Simulation summary

aluminum fluoride (Cmcm, No. 63)
functional: r²SCAN
density ρ: 2.86 g/cm^3
ΔE vs. competing phases: 8 meV per atom
cohesive energy: 5.42 eV per atom
expt.: AlF3 (R-3c): cohesive energy = 5.35 eV per atom (heats of formation); AlF3 (trigonal, R-3c): density = 3.1 g/cm³

MnFe6Ga6 (Immm)
functional: r²SCAN
bulk modulus B: 132 GPa

chalcopyrite GaAlAs2
functional: r2SCAN+rVV10
total (electronic + ionic) dielectric constant: 11.6

ZrCu2Zn (Fm-3m, No. 225)
functional: linear response in PBEsol
λ_e-ph: 0.33

Sc2PbS (R3m, No. 160)
functional: r²SCAN
net magnetization: 0.00 μB/atom

barium chromate (Pnma, No. 62)
functional: r²SCAN
net magnetization: 0.00 μB/atom

HoPdGa (Pnma, No. 62)
functional: r²SCAN
remark: 4f moments left out
net magnetization: 0.00 μB/atom

LaIrGeO (P4/nmm, No. 129)
functional: r²SCAN
net magnetization: 0.00 μB/atom

beta-gallium, (011) surface
functional: r²SCAN
work function φ: 4.13 eV
expt.: Ga (phase not stated): work function = 4.2 eV (polycrystal or average over low-index faces)

PtAu2Sn4 (R-3m, No. 166), (0001) surface
functional: r2SCAN+rVV10
work function φ: 4.20 eV

InSb2Se3 (P-3m1, No. 164)
functional: r2SCAN+rVV10
remark: only rough, in a semimetal
intermediate-to-maximum principal plasma frequency ratio: 0.73

Si2ON2 (Cmc21)
functional: optB86b-vdW
mean atomic volume: 12.0 A^3/atom
expt.: volume = 11.81 Å³/atom (diffraction)

Zn3Al2Te6 (R3, No. 146)
functional: r2SCAN+rVV10
lattice thermal conductivity along the most conductive direction at 300 K (BTE, r2SCAN): 4.95 W/mK

Pr2Au3In5 (Cmc2_1, No. 36)
functional: r²SCAN
r2SCAN plasma frequency: 3.12 eV
300 K resistivity of 8-nm-wide square nanowires calculated with the r²SCAN functional: 50.6 μΩ cm
phonon-limited resistivity at 77 K from the Ziman formula (r2SCAN): 14.45 μΩ cm
Drude mean free time of electrons at 300 K from the r2SCAN functional: 7.7 fs
phonon-limited (1/ρ)(dρ/dT) at T = 300 K from r2SCAN: 0.341 % per K
ρ_max/ρ_min over crystal directions: 3.66

As2Te2Se (R-3m, No. 166)
functional: rev-vdW-DF2
E_form: -0.06 eV per atom

LaPtIn (P-62m)
functional: r²SCAN
net magnetization: 0.00 μB/atom

Y4AsTe3 (Cmmm, No. 65)
functional: r²SCAN
minimum over directions of the r2SCAN phonon-limited resistivity ρ at 300 K: 38.01 μΩ cm

Zr6C2N (C2/m, No. 12)
functional: r²SCAN
bulk modulus B: 131 GPa

NiRh2Zn3 (P4/mmm, No. 123)
functional: r²SCAN
300 K resistivity of 8-nm-wide square nanowires calculated with the r²SCAN functional: 17.1 μΩ cm

chalcopyrite silver aluminum selenide, temperature: 300, grain: 20
functional: Boltzmann equation in PBEsol
isotropic average of κ_ph at T = 300 K from the Peierls-Boltzmann equation at the PBEsol level: 0.85 W/mK
phonon thermal conductivity κ_ph in the direction where it is lowest, from the Boltzmann equation with the PBEsol functional at 300 K: 0.76 W/mK
ratio of κ_ph in the most conductive direction to that in the least conductive (300 K, Boltzmann equation, PBEsol): 1.19
average phonon linewidth-to-frequency ratio at 300 K from the Boltzmann transport equation with PBEsol: 4.43 %
interband tunnelling share of κ_lat at 300 K (Boltzmann equation, PBEsol functional): 13.85 %
average lattice thermal conductivity for a grain size of 20 nm at 300 K (BTE, PBEsol): 0.551 W/mK

Sb2As3Se9 (P2_1/c, No. 14)
functional: r2SCAN+rVV10
density ρ: 4.95 g/cm^3
ΔE vs. competing phases: 118 meV per atom
cohesive energy: 2.85 eV per atom

TiSn2 (Fddd, No. 70)
functional: linear response in r2SCAN
λ_e-ph: 0.71

Li2Ni2N (P4/mmm, No. 123)
functional: r²SCAN
modulus of rigidity (G): 58 GPa
modulus of elasticity in tension: 148 GPa

strontium hydroxychloride (P6_3mc, No. 186), (20-21) surface
functional: r2SCAN+rVV10
surface energy: 0.58 J m⁻²